First-principles data

CrB-type VB by DFT-LDA -> cell volume per atom 8.7 Å³/atom [lab value: volume = 9.43 Å³/atom (diffraction)]
Ga$_{2}$NSb (Pmc2$_{1}$) by r2SCAN meta-GGA -> lowest zone-center optical phonon frequency (negative if imaginary) 42.51 cm^-1
h-BN-type ZnO (P6$_{3}$/mmc) by r2SCAN meta-GGA -> a-axis lattice constant 3.417 Å, lattice parameter c 4.477 Å, D$_{calc}$ 5.970 g/cm3, average nearest-neighbor distance 1.973 Å, mean nearest-neighbour (NN) distance of zinc for a coordination number of 5 2.079 Å [lab value: ZnO (hexagonal, P63mc): density = 5606 kg/m³ (293 K)]
ScPdCuGe$_{2}$ (I-4m2), (001) biaxial strain, ε = -3.6% by r2SCAN meta-GGA -> a-axis lattice constant 3.794 Å, lattice parameter c 10.98 Å, D$_{calc}$ 7.569 g/cm3, average nearest-neighbor distance 2.517 Å, shortest Ge–X distance (X in the first shell) 2.369 Å, maximum first-shell Ge–neighbour separation r$_{max}$ 2.456 Å